DFT results

- BaSF (space group C2/m): HSEsol+SOC volume 22 Å3/atom [lab value: volume 22.68 Å³/atom (293 K, diffraction)]
- Hf3ZrSn2 (space group P-4m2): PBEsol volume 22 Å3/atom
- ordered Y2CS0.5Se0.5 (space group P-6m2): HSE12 volume 20 Å3/atom
- Ba2GaNbO6 (space group Fm-3m): LDA volume 13 Å3/atom
- Ba3GeS4O (space group R3m): MACE-MPA-0 (machine-learned potential) volume 29 Å3/atom
- scandium aluminate perovskite: HSE06 volume 9 Å3/atom [lab value: volume 9.30 Å³/atom (293 K, diffraction)]
- wurtzite ZnTe (space group P63mc), +3% biaxial strain in the (11-20) plane: PBEsol+D3(BJ) volume 29 Å3/atom [lab value: unstrained ZnTe (P63mc): volume 27.59 Å³/atom (diffraction)]
- M'-lutetium tantalate, -1.2% isotropic strain within the (100) plane: r2SCAN volume 12 Å3/atom [lab value: unstrained LuTaO4 (P2/c): volume 11.92 Å³/atom (diffraction)]
- In4TaHf (space group P4/mmm): HSE03 volume 22 Å3/atom
- Ga5InSb6 (space group R3), +1% isotropic strain within the (0001) plane: LDA volume 29 Å3/atom
- ordered Rb0.8Li0.2H (space group R-3m): r2SCAN volume 23 Å3/atom
- ZnCd2CaTe4 (space group I-4): PBEsol volume 35 Å3/atom
- Rb2YBiS4 (space group P2/m), at 4 GPa: r²SCAN+rVV10+SOC volume 26 Å3/atom
- Pt3Cu (space group Pmmm): PBEsol volume 14 Å3/atom
- palmierite-type barium orthovanadate: PET-OMat-S (machine-learned potential) volume 17 Å3/atom [lab value: volume 15.79 Å³/atom (diffraction)]
- L12 Ir3Ti (space group Pm-3m), +1% isotropic strain within the (001) plane: r2SCAN volume 14 Å3/atom [lab value: unstrained Ir3Ti (Pm-3m): volume 14.36 Å³/atom (diffraction)]
- ordered CaTiSn0.5Si0.5O5 (space group C2), +0.75% isotropic strain within the (010) plane: r2SCAN volume 13 Å3/atom
- ordered KLiSe0.5Te0.5 (space group P4mm): HISS volume 27 Å3/atom
- LiAuCa (space group Imm2), pressure: 3 GPa: PBEsol volume 20 Å3/atom
- TlNaSSe (space group I2_12_12_1): PBEsol volume 29 Å3/atom
- fcc Ir (space group Fm-3m), +0.8% biaxial strain in the (111) plane: GFN1-xTB (tight binding) volume 15 Å3/atom [lab value: unstrained Ir (Fm-3m): volume 14.15 Å³/atom (diffraction)]
- iodine chloride (space group P2_1/c): HSE06+D3(BJ) volume 33 Å3/atom [lab value: volume 35.72 Å³/atom (diffraction)]
- argutite (germanium oxide): HSE06 volume 9 Å3/atom [lab value: volume 9.26 Å³/atom (diffraction)]
- PdRb2H6 (space group Fm-3m), pressure: 3 GPa: PBEsol+D3(BJ) volume 14 Å3/atom
- Zr2Sn (space group I4/mmm): MACE-MPA-0 (machine-learned potential) volume 22 Å3/atom
- ordered Sn0.625Si0.125Ge0.25 (space group Cm): HSE06 volume 30 Å3/atom
- Fr2PIBr4 (space group I4mm): PBE0 volume 44 Å3/atom
- Mg2SeTe (space group R-3m), -0.8% biaxial strain in the (0001) plane: PET-OMAD-S (machine-learned potential) volume 23 Å3/atom
- tetragonal scheelite bismuth orthovanadate: LDA volume 12 Å3/atom [lab value: BiVO4 (Pbcn): volume 13.51 Å³/atom (diffraction)]
- Al2Cu5Au (space group I4/mmm): PBEsol+D3(BJ) volume 12 Å3/atom
- InTi3N (space group Pm-3m), +3% [001] uniaxial strain: SCAN volume 15 Å3/atom
- SrZnO2 (space group P3121): optB86b-vdW volume 15 Å3/atom [lab value: SrZnO2 (Pnma): volume 13.90 Å³/atom (diffraction)]